| formula | space group | case | measured | theory | remark | result |
|---|---|---|---|---|---|---|
| CaCu5-type SrCu5 | P6/mmm | -3% biaxial strain in the (0001) plane | - | LDA | - | density of states within about 0.2 eV of the Fermi level 0.455 states/eV per atom; energy relative to the unstrained cell 10.38 meV/atom; mean in-plane stress, positive in tension -3.901 GPa |
| Ge2Bi2Te5 | R3m | +0.75% biaxial strain in the (0001) plane | - | PBE0 | doubtful: the step to a band edge, which was taken from another method's bands, may not hold here | calculated smallest direct gap 0.834 eV |
| Ca2TiTaO6 | #87 | - | - | r2SCAN | doubtful: it includes the strain energy of another functional's geometry | formation energy -3.33 eV per atom |
| Ti2Ni2GeSi | #11 | +0.5% (010) biaxial strain | - | PBEsol | - | volume 13.2 Å³ per atom |
| LaYNb2O8 | C2 | +2.25% shear strain between [001] and [010] | - | PBE | - | energy relative to the unstrained cell 0.631 meV/atom; shear stress 0.668 GPa |
| rock-salt NbC | #225 | - | formation enthalpy = -138 kJ/mol (298 K) | r2SCAN | - | formation energy -0.70 eV per atom |
| wurtzite GaSb | P63mc | +2.4% biaxial strain in the (0001) plane | unstrained GaSb (F-43m): density = 5.6137 g/cm³ (single crystal, 298 K) | PBEsol | - | lattice constant a 4.411 Å; lattice constant c 7.021 Å; density 5.375 g/cm³; mean distance to the nearest neighbour 2.664 Å; shortest distance from Sb to its first shell of neighbours 2.664 Å; longest distance from Sb to its first shell of neighbours 2.684 Å |
| BaSrHf2O6 | Fm-3m | - | - | PBEsol | doubtful | hole mass (harmonic mean over directions) 1.214 m_e |
| CuNiRh2F12 | #2 | - | - | PET-OMat-S (machine-learned potential) | - | shear modulus (Hill average) 26.75 GPa; Young's modulus (Hill average) 64.81 GPa |
| antifluorite Li2O | - | - | volume = 8.23 Å³/atom (diffraction) | MS2 | - | volume 8.2 Å³ per atom |
| CdZn2SeTe2 | #8 | +1.2% (010) biaxial strain | - | Stillinger-Weber (force field) | - | volume 28.4 Å³ per atom |
| β-Si3N4 | - | - | electronic permittivity = 4 | PBE | - | lowest optical phonon at the zone centre (negative if imaginary) 176.3 cm⁻¹; mean electronic relative permittivity 4.272 |
| Sn4Ge7Si | #156 | - | - | rev-vdW-DF2 | doubtful: it includes the strain energy of another functional's geometry | formation energy 0.08 eV per atom |
| rock-salt ZrN | #225 | under uniaxial strain of -1.6% in the [110] direction | - | SevenNet-l3i5 (machine-learned potential) | - | lowest optical phonon at the zone centre (negative if imaginary) 452.5 cm⁻¹ |
| Cs2CuF6 | #225 | under uniaxial strain of -3% in the [111] direction | - | PBE | - | density of states within about 0.2 eV of the Fermi level 0.602 states/eV per atom; spin polarisation near the Fermi level 99.99 %; largest spin moment on one atom 0.483 μB; energy relative to the unstrained cell 0.835 meV/atom; uniaxial stress, positive in tension -0.550 GPa |
| InGa2P2Sb | #156 | - | - | r2SCAN | - | density of states within about 0.2 eV of the Fermi level 0.087 states/eV per atom |